Computed values

Si5C in Fmmm; GFN1-xTB (tight binding); D(E) averaged from about 0.4 eV below to about 0.4 eV above E_F: 0.293 states/eV per atom
SrPdFeAl5 in Imm2; PBEsol; magnetization M: 0.08 Bohr magnetons per atom
Cu2CaGeTe4 in C2; PBEsol; mass density: 5.200 g/cm³; mean nearest-neighbour distance: 2.633 Å
C10H4N2S2 in P-1, +0.5% biaxial strain in the (010) plane; rVV10; volume per atom: 12.4 Å³ per atom [experiment: unstrained C10H4N2S2 (P-1): volume = 12.78 Å³/atom (173 K, diffraction)]
MnNi2Al4 in R-3m; SevenNet-0 (machine-learned potential); shear modulus (VRH average): 42.21 GPa; modulus of elasticity (Hill average): 113.5 GPa; elastic stiffness c11: 181.9 GPa; elastic stiffness c12: 97.33 GPa; elastic stiffness c13: 83.05 GPa; elastic stiffness c33: 207.5 GPa
C2H6Cd in P21/c, under 4 GPa pressure; r²SCAN+D3(BJ); distance from hydrogen to the furthest atom in its first coordination sphere: 1.090 Å; (V − V_0)/V_0: -18.52 %
ZnAsP in P3m1; r2SCAN; D(E) averaged from about 0.2 eV below to about 0.2 eV above E_F: 0.307 states/eV per atom; Fermi velocity averaged over the Fermi surface: 9.080 10⁵ m/s
RbTe in Pbam; MS0; calculated smallest direct gap: 1.433 eV